Computed values

* TaNbO5 in Cmcm, at p = 2 GPa: rSCAN theoretical smallest direct gap 1.820 eV
* wurtzite GaP in P63mc: PBE0@PBE theoretical smallest direct gap 2.702 eV [experiment: GaP (wurtzite, P63mc): band gap = 2.13 eV (nanostructure, 4 K)]
* Li2SbOF5 in P31, ε_biax = -0.8% in the (0001) plane: HSE06@PBE theoretical smallest direct gap 4.477 eV
* KLaZr2O6 in Amm2: DFT-r2SCAN theoretical smallest direct gap 4.120 eV
* ScIn3N4 in P3m1, -0.8% biaxial strain in the (0001) plane: DFT-HSE06 theoretical smallest direct gap 1.601 eV
* NaHF2 in R-3m: GW (G₀W₀@PBE) theoretical smallest direct gap 11.50 eV
* AlCl3 in C2/m, -1% uniaxial strain along [010]: GW (G₀W₀@PBE) theoretical smallest direct gap 7.951 eV
* MgGeO3 in C2/m, under uniaxial strain of +1.5% in the [100] direction: HSE06@PBE theoretical smallest direct gap 4.507 eV [experiment: unstrained MgGeO3 (Pbca): optical gap = 5.68 eV (polycrystal, 295 K, diffuse reflectance)]
* BaSrZn2O2S2 in Amm2, -2.25% biaxial strain in the (001) plane: DFT-HSE06 theoretical smallest direct gap 3.811 eV
* Ca2VN3 in C2/c, at p = 4 GPa: DFT-PBE theoretical smallest direct gap 1.875 eV
* Pb2SSe in R-3m, +4.5% shear strain between [1-100] and [0001]: DFT-PBE theoretical smallest direct gap 0.409 eV [experiment: unstrained PbS0.5Se0.5 (alloy, Fm-3m): band gap = 0.33 eV (300 K)]
* cubic perovskite PbSnO3 in Pm-3m, 4 GPa, initial space group Pm-3m: GW (G₀W₀@PBE) theoretical smallest direct gap 4.250 eV [experiment: PbSnO3 (Fd-3m) at ambient pressure: band gap = 2.8 eV (powder, UV-vis diffuse reflectance)]
* Ag2CO3 in P21/m, under uniaxial strain of -1.6% in the [010] direction: HSE06@PBE theoretical smallest direct gap 2.629 eV
* CaMgF4 in Cmmm, under uniaxial strain of +3.6% in the [100] direction: GW (G₀W₀@PBE) theoretical smallest direct gap 10.46 eV
* NaPt2S3 in R-3m: HSE06@PBE theoretical smallest direct gap 1.876 eV
* chalcopyrite AgGaS2: DFT (LDA) theoretical smallest direct gap 1.093 eV [experiment: band gap = 2.55 eV (chalcopyrite)]